AlScTa2O8 (P2) (at 8 GPa) was studied in GGA-PBEsol, where its longest Al bond length in the first coordination shell equals 1.959 Å and its volume change equals -3.661 %.

LaNbO4 (I4_1/a) (+0.75% biaxial strain in the (001) plane) was studied in PET-OMAD-S (machine-learned potential), where its volume per atom equals 14.3 Å³/atom. In experiments on unstrained LaNbO4 (C2/c), the volume is 13.95 Å³/atom (diffraction).

NaCl-type SnAs was studied in PET-OMat-S (machine-learned potential), where its volume per atom equals 24.3 Å³/atom.

Within r²SCAN, CuMnF6 (P4_2nm) is found to have a largest on-site spin moment of 3.020 Bohr magnetons.

AuVO2 (R-3m) was studied in GGA-PBE, where its calculated band gap equals 0.00 eV.

RbCa4AsO3 (P-6m2) (on the lattice of KCa4AsO3) was studied in GGA-PBE, where its CBM effective mass equals 0.38 m0.

Within GGA-PBEsol, SrZrO3 (P4mm) is found to have a formation enthalpy of -3.35 eV atom⁻¹. Measurements on SrZrO3 (Pnma) find a formation enthalpy of -1767.3 kJ/mol (298 K).

Co2NiCu (R3m) (+2.4% biaxial strain in the (10-10) plane) was studied in GGA-PBEsol, where its a-axis length equals 2.443 Å, its cell length c equals 24.84 Å, its ρ_calc equals 9.139 g/cc, its mean NN distance equals 2.436 Å, its shortest Ni–neighbor distance in the first coordination shell equals 2.443 Å and its longest Ni bond length in the first coordination shell equals 2.565 Å.

Ba2NBr (R-3m) was studied in GGA-PBEsol (remark: without LO-TO splitting), where its highest phonon wavenumber at q = 0 (without LO–TO splitting) equals 347 cm-1.

Within GLLB-SC, β-Ge3N4 (+2.4% uniaxial strain along [0001]) is found to have a calculated band gap of 3.04 eV.

Within PET-OMat-S (machine-learned potential), Zr3TiSnAl3 (Pm) is found to have a formation enthalpy of -0.40 eV atom⁻¹.

Within MACE-MPA-0 (machine-learned potential), HfRuMoN3 (I4mm) (remark: doubtful: it relaxed to a cell whose proportions differ from the given one's by over 8%; without LO-TO splitting) is found to have a highest phonon wavenumber at q = 0 (without LO–TO splitting) of 510 cm-1.

Within SevenNet-0 (machine-learned potential), ordered TiTe0.25S0.75 (P-6m2) is found to have a volume per atom of 16.3 Å³/atom.

β-tridymite SiO2 (P6_3/mmc) was studied in CHGNet 0.3.0 (machine-learned potential), where its volume per atom equals 17.3 Å³/atom. When it is measured, the volume is 15.23 Å³/atom (diffraction).

Pb2Si3C3Sn2 (R3m) was studied in r²SCAN, where its density of states N(E) averaged over approximately E_F ± 0.2 eV equals 0.219 states/eV per atom.

CuInO2 (R-3m) (on the lattice of CuRhO2) was studied in GGA-PBE (remark: doubtful), where its hole conductivity effective mass (directional harmonic mean) equals 1.008 m0.

HgGeO3 (R32) (-3% biaxial strain in the (0001) plane) was studied in WC, where its volume per atom equals 11.5 Å³/atom.

Within r2SCAN+rVV10, LuB6 (Pm-3m) is found to have a density of states N(E) averaged over approximately E_F ± 0.2 eV of 0.113 states/eV per atom, a Hill-averaged shear modulus G_H of 65.43 GPa, a modulus of elasticity (Hill average) of 175.3 GPa, a c11 of 468.1 GPa, a c12 of 39.30 GPa and a c44 of 20.83 GPa.

A nanosheet of WSSe was studied in revPBE, where its hole conductivity effective mass (directional harmonic mean) equals 0.428 m0.

SrCa2MgPb2 (Pmn2_1) was studied in r²SCAN (remark: doubtful: it includes the strain energy of another functional's geometry), where its formation enthalpy equals -0.52 eV atom⁻¹.

Pb2ZrHfO6 (Pmm2) was studied in SevenNet-0 (machine-learned potential), where its volume per atom equals 14.9 Å³/atom.

Ni3In2Bi2 (C2/m) (+2.4% biaxial strain in the (010) plane) was studied in MACE-MPA-0 (machine-learned potential), where its energy difference ΔE with respect to the unstrained lattice equals 4.822 meV/atom and its average in-plane stress (tensile positive) equals 1.494 GPa.

Within RPBE, MoSiC2 (R3m) is found to have a formation enthalpy of 0.24 eV atom⁻¹.

Within LDA, Mn2GaAl (Pmmm) (no spin) is found to have a density of states N(E) averaged over approximately E_F ± 0.4 eV of 1.808 states/eV per atom.

Within LDA, Te2MoO9 (P4/mmm) is found to have a volume per atom of 13.4 Å³/atom.

Within r²SCAN, Ge2Sb2Se5 (Cm) is found to have a ρ_calc of 5.420 g/cc, a mean NN distance of 2.619 Å, an a-axis length of 12.73 Å, a b of 5.705 Å, a cell length c of 8.970 Å and a conventional unit-cell parameter β of 132.5 deg.

Within GGA-PBEsol, MnNbO4 (Cmmm) (remark: not the ground state) is found to have a magnetization M of 0.67 μ_B/atom.

L12 Fe3Al (Pm-3m) (spins alternating (111) planes) was studied in GGA-PBEsol, where its magnetization M equals 0.00 μ_B/atom. In the lab, Fe3Al (Fm-3m) shows a saturation moment per atom of 1.3 μB.

Within rSCAN, Pb2SnTiS6 (Amm2) is found to have a CBM effective mass of 1.14 m0.

Within LDA, CsBa2PI2 (P-6m2) (+1.12% shear strain between [0001] and [11-20]) is found to have a hole conductivity effective mass (directional harmonic mean) of 2.327 m0, an energy difference ΔE with respect to the unstrained lattice of 0.254 meV/atom and a σ_shear of 0.182 GPa.

Within PET-OMAD-S (machine-learned potential), TaNbCN (Cm) is found to have a volume per atom of 11.0 Å³/atom.

hexagonal GeSb4Te7 (P-3m1) (+1% biaxial strain in the (0001) plane) was studied in rev-vdW-DF2, where its energy difference ΔE with respect to the unstrained lattice equals 1.394 meV/atom and its average in-plane stress (tensile positive) equals 0.680 GPa.